First-principles data

Compound, Symmetry, measured, Theory, ΔEf [eV atom⁻¹]
zirconium ruthenium silicide ZrRuSi, F-43m, -, GGA-PBEsol, -0.4
LiIrIn2 intermetallic, Fm-3m, -, GGA-PBEsol, -0.3
NbTi2CN2, P3m1, -, PET-OMAD-S (machine-learned potential), -1.5
GaB3As4, P-43m, -, GGA-PBEsol, 0.1
half-Heusler TaFeSb, F-43m, -, r²SCAN, -0.2
hafnium titanium carbide HfTiC, R3m, -, GGA-PBEsol, -0.7
Ru2GeHf, P4/mmm, -, MACE-MPA-0 (machine-learned potential), -0.6
rocksalt ScSb, -, "formation enthalpy = -224 kJ/mol (298 K, direct synthesis calorimetry)", DFT-LDA, -1.0
InGa3Sb4, P-43m, -, GGA-PBEsol, -0.1
niobium tungsten carbide Nb2W2C3, I4/mmm, -, SevenNet-0 (machine-learned potential), -0.3
hafnium vanadium nitride HfV2N3, P-3m1, -, SevenNet-0 (machine-learned potential), -1.3
barium lead selenide Ba3PbSe4, Pm-3m, -, DFT-LDA, -1.7